Benchmark for C10H8Br2CdN2 (C2/c)

Volume
- calculated, r2SCAN+rVV10: 12.06 Å³/atom
- experiment: 12.56 Å³/atom (294 K, diffraction)